Calculated properties

GGA-PBEsol predicts that Cd2As3I (C2/c) (+3% biaxial strain in the (001) plane) has an average volume per atom of 27.2 Å3/atom. Measurements on unstrained Cd2As3I (C2/c) find a volume of 26.35 Å³/atom (diffraction).